When KRbCd2F6 (space group Fm-3m, cubic) (on the lattice of KRbMn2F6) is calculated with DFT-PBEsol, the calculated min. direct gap is 3.013 eV. We ran DFT-PBEsol on SrAl4 (space group I4/mmm, tetragonal) and found that its lowest q = 0 optical phonon frequency ν_opt (minus sign if imaginary) is 65.22 cm⁻¹. We ran DFT-PBEsol on Ba2CdTeS6 (space group I4/m, tetragonal) (at 4.5 GPa) and found that its relative volume change is -7.420 %. We ran B3LYP+D3(BJ) on Li2PdO2 (space group Immm, orthorhombic) (+3% biaxial strain in the (100) plane, other dimensions held) and found that its calculated band-gap energy is 3.3 eV. We ran DFT-PBEsol on BeFeNi2 (space group P4/mmm, tetragonal) (+0.75% biaxial strain in the (001) plane) and found that its density of states within about 0.2 eV of the Fermi energy is 0.542 states/eV per atom, its spin polarisation in the vicinity of the Fermi level is -21.65 % and its maximum local spin moment is 2.630 μB. When YSc2In2N5 (space group R3m, rhombohedral) is calculated with PET-MAD-S 1.6 (machine-learned potential), the volume is 12 Å³/atom. When Rb6BiAs (space group P4/mmm, tetragonal) (at 3 GPa) is calculated with r2SCAN+D4+SOC, the conduction-band effective mass is 0.15 m_e. When 1T-PtSe2 (space group P-3m1, trigonal) (+1.5% biaxial strain in the (0001) plane) is calculated with PBE+D3(BJ), the out-of-plane strain normal to (0001) is -1.980 %. When ordered PbSe0.2Te0.8 (space group I4/mmm, tetragonal) is calculated with DFT-r2SCAN (remark: doubtful: it includes the strain energy of another functional's geometry), the formation energy per atom is -0.5 eV per atom. When In3PAsSb (space group Cm) (+2.4% biaxial strain in the (100) plane) is calculated with RPBE+D3, the total energy per atom referenced to zero strain is 9.936 meV/atom and the mean in-plane stress (negative in compression) is 2.125 GPa. We ran DFT-PBE on Cu3NbSe2S2 (space group Cmm2, orthorhombic) (-1% biaxial strain in the (001) plane) and found that its m_h* (harmonic average over directions) is 0.687 m_e, its total energy per atom referenced to zero strain is 1.490 meV/atom and its mean in-plane stress (negative in compression) is -0.963 GPa. We ran DFT-PBEsol on La2Si2O7 (space group P2_1/m, monoclinic) and found that its formation energy per atom is -3.3 eV per atom. We ran SevenNet-l3i5 (machine-learned potential) on In2CO (space group R-3m, rhombohedral) and found that its volume is 14 Å³/atom. We ran DFT-PBEsol on GeSi7 (space group R3m) (-3% uniaxial strain along [0001]) and found that its lattice parameter a is 3.885 Å, its c-axis lattice parameter is 36.67 Å, its density is 2.798 g cm⁻³, its mean NN distance is 2.326 Å, its d_min(Si–first shell) is 2.310 Å and its d_max from Si to its first coordination shell is 2.370 Å. We ran PET-OMAD-S (machine-learned potential) on Al3B5P8 (space group P3m1) (remark: doubtful: it includes the strain energy of another functional's geometry) and found that its formation energy per atom is 0.0 eV per atom. When HfSiC2 (space group R3m, rhombohedral) (+1% uniaxial strain along [1-100]) is calculated with DFT-PBE, the calculated min. direct gap is 1.272 eV. We ran MACE-MPA-0 (machine-learned potential) on ordered In0.25Ga0.75P (space group Cm, monoclinic) and found that its G_VRH is 38.61 GPa, its aggregate Young's modulus Y (VRH) is 99.23 GPa, its ν_H is 0.285, its empirically estimated Vickers hardness is 5.830 GPa, its polycrystalline longitudinal sound velocity is 5.560 km/s and its polycrystalline transverse sound velocity is 3.049 km/s. When VN (space group Fm-3m) (on the lattice of NbN) is calculated with AM05, the density of states within about 0.2 eV of the Fermi energy is 1.221 states/eV per atom, the spin polarisation in the vicinity of the Fermi level is 31.46 % and the maximum local spin moment is 0.506 μB. We ran DFT-r2SCAN on beta-HGaO2 (-1% biaxial strain in the (001) plane) (remark: doubtful) and found that its d_max from Ga to its first coordination shell is 2.128 Å. We ran DFT-PBEsol on Sr3HfTi2O9 (space group P4/mmm, tetragonal) (+1.2% uniaxial strain along [001]) and found that its volume is 13 Å³/atom. When 4H-SiC (space group P6_3mc, hexagonal) (+2% biaxial strain in the (11-20) plane, other dimensions held) is calculated with DFT-PBEsol, the total energy per atom referenced to zero strain is 14.28 meV/atom and the mean in-plane stress (negative in compression) is 10.72 GPa. We ran DFT-PBE on ScTe (space group Fm-3m, cubic) (remark: without LO-TO splitting) and found that its highest phonon wavenumber at q = 0 (without LO–TO splitting) is 194 cm⁻¹. When diamond cubic Si is calculated with GW (G0W0@LDA), the calculated min. direct gap is 3.224 eV. In experiments on it, the smallest direct gap is 3.4 eV (diamond, approximate). We ran DFT-PBE on polar orthorhombic HfO2 (space group Pca2_1, orthorhombic) and found that its G_VRH is 109.5 GPa, its aggregate Young's modulus Y (VRH) is 278.7 GPa, its ν_H is 0.273, its polycrystalline longitudinal sound velocity is 5.817 km/s and its polycrystalline transverse sound velocity is 3.252 km/s. Experiment gives HfO2 (P21/c) a shear modulus of 109.2 GPa (powder, sonic resonance at room temperature) and a Young's modulus of 283.6 GPa (powder, sonic resonance at room temperature). Experiment gives HfO2 (phase not stated) a Poisson's ratio of 0.25 (bulk value).